Ba-Mg-Tl compound BaMg$_{2}$Tl (space group Fm$\bar{3}$m) by PET-OMat-S (machine-learned potential) => ΔH$_{f}$ -0.11 eV atom⁻¹
zirconium molybdenum sulfide (ZrMoS$_{4}$) (space group P$\bar{6}$m2), $\mathrm{Bi_{Mo}}$ center, sublattice concentration 1/4 by DFT (PBEsol) => density of states N(E) averaged over approximately E$_{F}$ ± 0.4 eV 0.397 states/eV per atom
(110)-oriented thortveitite-type In$_{2}$Ge$_{2}$O$_{7}$ surface, 16.0-Å-thick slab by DFT (PBE) => theoretical band gap 1.48 eV; vs measured: bulk In2Ge2O7 (C2/m): band gap 4.43 eV
cobalt carbide (Co$_{2}$C) (space group Pnnm) by DFT (LDA) => lattice parameter a 4.255 Å, lattice parameter b 4.287 Å, lattice parameter c 2.828 Å, density ρ 8.361 g/cm3, avg. NN distance r$_{NN}$ 1.865 Å, shortest interatomic distance 1.865 Å; vs measured: a = 4.465 Å (powder, on the paper's own axes), density 7.76 g/cm³
scandium aluminum nitride (Sc$_{2}$AlN$_{3}$) (space group I4/mmm) by DFT (PBE) => volume per atom 10.6 Å3/atom
InGa2N2Sb (space group Cm), neutral Sb-on-In antisite, 30-atom cell by DFT (PBEsol) => maximum displacement of a host atom from its unrelaxed position 0.087 Å
Al$_{3}$PbSr$_{2}$Ge$_{3}$H$_{3}$ (space group R3) by DFT (PBEsol) (remark: doubtful: the gap is so narrow that the bands may be inverted) => CBM effective mass 0.25 m_e
ZnCu$_{2}$GeTe$_{4}$ (space group I$\bar{4}$), at a (001) biaxial strain of +0.8% by DFT (PBEsol) => lattice parameter a 6.023 Å, lattice parameter c 11.80 Å
Zn, (10-10) film, about 12 Å thick, with Ag for the outermost Zn by DFT (LDA) => workfunction 5.16 eV
(0001)-oriented rhombohedral Sb surface, 18.4-Å-thick slab by DFT (PBEsol) => surface energy 0.29 J m-2
Pt$_{2}$SSe$_{3}$ (space group Pm), 2D form, 1-layer by DFT (PBE) (remark: doubtful) => ionization potential (IP) 5.96 eV
Sc$_{2}$Se$_{2}$Te (space group I$\bar{4}$m2) by SevenNet-0 (machine-learned potential) => volume per atom 29.2 Å3/atom
2H-NbS$_{2}$ (space group P6$_{3}$/mmc), 2D form, 2-layer by PBE+D3(BJ) => workfunction 6.11 eV
Bi$_{4}$S$_{3}$Te$_{3}$, 2D form by DFT (PBEsol) => electron affinity χ 5.17 eV
cobalt sulfide (Co$_{3}$S$_{4}$) (space group I4$_{1}$/amd) by DFT (r2SCAN) => density of states N(E) averaged over approximately E$_{F}$ ± 0.4 eV 0.603 states/eV per atom
scandium yttrium aluminum nitride (ScYAlN$_{3}$) (space group P3m1) by DFT (PBEsol) (remark: doubtful: the gap is so narrow that the bands may be crossed or inverted) => theoretical smallest valence-to-conduction band gap at the same k-point 1.308 eV